lanthanum rhodium selenide (La2RhSe) [R-3m, no. 166]; PBEsol; density of states within about 0.2 eV of the Fermi energy 0.569 states/eV per atom; average Fermi velocity 4.381 10⁵ m/s; Voigt–Reuss–Hill shear modulus 30.21 GPa; E_VRH 79.67 GPa; elastic stiffness c11 112.3 GPa; elastic stiffness c12 46.60 GPa
cobalt chromium sulfide (Co2CrS4) [P-42m, no. 111]; r2SCAN+rVV10 (remark: doubtful); volume 19.4 Å^3/atom
ordered Na0.5Li0.5BeSb [P-3m1, no. 164], uniaxial strain ε = +3.6% along [11-20]; HLE17; calculated minimum vertical band gap 1.281 eV
Au3GaAlSb5 [R3m], on the lattice of In3GaAlSb5; AM05; density of states within about 0.2 eV of the Fermi energy 0.616 states/eV per atom
Cu2ZnSnSeTe3 [Cm]; PET-OMat-S (machine-learned potential); ΔE_f -0.27 eV per atom
B1 silver bromide; HSE06 (remark: without LO-TO splitting); ω_max(Γ) 68 cm-1; vs expt.: highest zone-centre phonon = 79 cm⁻¹ (290 K, far-infrared reflection)
SnGe2SiO8 [Immm]; SevenNet-l3i5 (machine-learned potential); Voigt–Reuss–Hill shear modulus 111.4 GPa; E_VRH 281.0 GPa; Hill-averaged Poisson ratio 0.261; longitudinal acoustic velocity (polycrystalline average) 7.700 km/s; transverse wave speed c_T in a polycrystalline solid 4.380 km/s; Debye temperature derived from elastic moduli 672.7 K
Ti3Rh [Fm-3m]; r2SCAN (remark: not the ground state); mass per unit volume 6.499 g cm⁻³; ⟨d_NN⟩ 2.735 Å; cell parameter a 6.316 Å; mean Ti-site bond distance (CN = 8) 2.735 Å
LiAsF6 [Fm-3m]; r2SCAN+D3(BJ)-ATM; lowest optical phonon frequency at Γ (imaginary shown as negative) -64.81 cm-1; direction-averaged optical dielectric constant 1.862; static refractive index n(0) averaged over directions 1.365; optical birefringence (extraordinary minus ordinary) 0.000
scandium barium tantalum oxide (ScBa2TaO6) [Amm2, no. 38]; LDA (remark: doubtful); calculated bandgap energy 1.03 eV; vs expt.: ScBa2TaO6 (Fm-3m): band gap = 4.66 eV (powder, diffuse reflectance)
TiSiC2 [P-4m2, no. 115], -1.5% axial strain along [110] at fixed cross-section; HSE06; calculated minimum vertical band gap 1.596 eV
antiperovskite Sc3BIn [Pm-3m]; LDA; volume 19.2 Å^3/atom; vs expt.: volume = 18.96 Å³/atom (diffraction)
metacinnabar (mercury sulfide), uniaxial strain ε = +0.5% along [001]; HSEsol; volume 25.2 Å^3/atom; vs expt.: unstrained HgS (F-43m): volume = 25.05 Å³/atom (diffraction)
PtO2 [P63mc], +2% biaxial strain in the (0001) plane, other dimensions held; r2SCAN+D3(BJ); strain-induced change in total energy 13.35 meV/atom; ⟨σ_∥⟩ (tension positive) 9.246 GPa
intermetallic Sn2CuIn [P4/mmm, no. 123]; vdW-DF-cx; ΔE_f 0.21 eV per atom
intermetallic VHg2 [I4/mmm, no. 139]; rev-vdW-DF2 (remark: doubtful: it includes the strain energy of another functional's geometry); ΔE_f 0.35 eV per atom
ordered Rb0.5Li0.5Br [Immm, no. 71], uniaxial strain ε = -0.75% along [100]; DD-r2SCANH; calculated minimum vertical band gap 7.319 eV
w-BN [P63mc], +2.25% shear strain between [11-20] and [1-100]; PBEsol+D3(BJ); lowest optical phonon frequency at Γ (imaginary shown as negative) 468.2 cm-1
ordered KLiSe0.5Te0.5 [P4mm, no. 99], uniaxial strain ε = -2.4% along [110]; r2SCAN+D3(BJ); strain-induced change in total energy 2.285 meV/atom; uniaxial stress σ (positive in tension) -1.180 GPa
ordered Mg0.25Cd0.75Te [Pmm2, no. 25], shear strain of +3.6% between the [001] and [010] directions; r2SCAN; lowest optical phonon frequency at Γ (imaginary shown as negative) 33.83 cm-1
scandium cobalt nickel boride (ScCoNi2B2) [Cccm, no. 66]; vdW-DF-cx; volume 10.2 Å^3/atom
8H-silicon carbide [P63mc, no. 186], pressure: 5 GPa; PBEsol; calculated minimum vertical band gap 2.740 eV; vs expt.: SiC (3C, F-43m) at ambient pressure: smallest direct gap = 6.0 eV (298 K)
PNO [Cc, no. 9]; r2SCAN; cell parameter a 6.548 Å; b 6.565 Å; c lattice constant 4.611 Å; mass per unit volume 2.699 g cm⁻³; ⟨d_NN⟩ 1.567 Å; angle β between the conventional lattice vectors a and c 130.8 °
calcium manganese arsenide (CaMn2As2) [P-3m1, no. 164], +3% (0001) biaxial strain; SevenNet-l3i5 (machine-learned potential) (remark: not the ground state); volume 20.1 Å^3/atom
ordered Ga0.75Al0.25As0.5P0.5 [Pmm2, no. 25]; PBEsol; volume 21.4 Å^3/atom
cesium copper gold bromide (Cs2CuAuBr6) [I4/mmm, no. 139], in the unit cell of Cs2CuAuI6; PBE0; calculated bandgap energy 2.54 eV
Mg3N2 [R-3c], +1% uniaxial strain along [0001]; PBEsol (remark: without LO-TO splitting); ω_max(Γ) 550 cm-1
TiLiNaTeO6 [R3, no. 146]; PBEsol; Debye temperature derived from elastic moduli 412.9 K
cubic calcium zirconate; AFQMC; volume 13.8 Å^3/atom; vs expt.: volume = 12.99 Å³/atom (diffraction)
rubidium strontium cadmium arsenide (Rb2SrCdAs2) [P-4m2, no. 115]; PBEsol (remark: doubtful); direction-averaged optical dielectric constant 8.681; κ_l,avg (300 K) 0.762 W/mK; lattice thermal conductivity κ_⊥ (normal to c) at room temperature 0.838 W/mK; c-axis phonon thermal conductivity κ_ph at room temperature 0.610 W/mK; average lattice thermal conductivity of the isotopically pure crystal at room temperature 0.763 W/mK; static refractive index n(0) averaged over directions 2.946
CaZn2SSe2 [I-4m2]; MS2 (remark: doubtful: it includes the strain energy of another functional's geometry); ΔE_f -1.02 eV per atom
Sn2CN4 [Aea2, no. 41], uniaxial strain ε = -1.2% along [001]; r2SCAN; volume 18.8 Å^3/atom